Simulation summary

Formula	Space group	System	Method	Remark	Result	lab value
AgNa5O4	C2/m, no. 12	-	r²SCAN	-	volume 14.6 Å³ per atom	-
CaPdGa6	P4/mmm	-	r²SCAN	-	magnetic moment 0.00 μB per atom	-
As2Cu2O7	C2/c, no. 15	-	r²SCAN	-	shear modulus 38 GPa; Young's modulus 97 GPa	-
Ni5O16P4	P-1, no. 2	-	r²SCAN+U	-	largest atomic moment 1.72 μB; magnetisation 0.00 T; lead of parallel spins over the best other order -3 meV per magnetic atom	-
AlAu2Ti	Fm-3m, no. 225	-	r²SCAN	-	shear modulus 26 GPa; Young's modulus 73 GPa	-
ordered Mg0.5Cd0.5Se	P-4m2, no. 115	-	AFQMC on cohesion (with the RPA's size correction)	-	cohesive energy by AFQMC 3.08 eV per atom; share of the cohesive energy that comes from correlation 33.1 %	-
B2CCeRh2	I4/mmm, no. 139	-	r²SCAN	-	volume 12.5 Å³ per atom	volume = 12.52 Å³/atom (diffraction)
B6Cr2Y	Immm, no. 71	-	GGA-PBEsol	-	formation energy -0.62 eV per atom	-
MgSO4	Cmcm	(112) surface	r²SCAN	-	surface energy 0.49 J/m²	-
CsH2O2P	Pnma, no. 62	-	diffusion Monte Carlo on cohesion (with LDA's fixed nodes, against r²SCAN)	-	correction by diffusion Monte Carlo to the cohesive energy -0.02 eV per atom	-
Mg2CdZnS4	I-42m	-	the RPA on the volume (on r²SCAN's orbitals)	-	volume by the RPA 22.29 Å³ per atom	-
Cu2O5Y2	Pna21, no. 33	-	HSE	-	volume 13.1 Å³ per atom	volume = 13.07 Å³/atom (diffraction)
Zr4Ti3	P-6	-	r²SCAN	-	bulk modulus 92 GPa	-
CaNi3	R-3m, no. 166	-	r²SCAN	-	bulk modulus 116 GPa	-
RuSi3Th2	Imm2, no. 44	-	r²SCAN	-	volume 20.6 Å³ per atom	-
B6Co21Sn2	Fm-3m, no. 225	double counting: fixed, bands: pbesol, kelvin: 300	PBEsol+DMFT at 300 K with a fixed double counting	-	magnetic ions' share of the states at the poorer edge of the gap by DMFT, taken as 0 if there is no gap or a wide band sets it 0.00 %	-
Dy3S4	I-43d	-	r²SCAN	4f moments left out	magnetic moment 0.00 μB per atom	-
CaSO4·2H2O gypsum	-	-	r²SCAN+rVV10	-	volume 10.0 Å³ per atom	volume = 10.32 Å³/atom (320 K, diffraction)
(10-2) Hf3Ni7 surface	P-1, no. 2	no spin	r²SCAN	-	surface energy 2.41 J/m²	-
MgCu2-type Al2Sr	-	-	r²SCAN	-	formation energy -0.28 eV per atom	-
(001) C2MoY surface	Pnma, no. 62	-	r²SCAN	-	surface energy 1.77 J/m²	-
HfVSi	I4/mmm	-	r²SCAN	-	calculated band gap 0.00 eV	-
Ba3Si6O9N4	P3	-	derived from diffusion Monte Carlo on cohesion (with LDA's fixed nodes) and from the RPA on formation and cohesion (on r²SCAN's orbitals)	-	shortfall of the RPA's cohesive energy 0.25 eV per atom	-
C4Nb2Ti3	C2/m, no. 12	-	r²SCAN	-	magnetic moment 0.00 μB per atom	-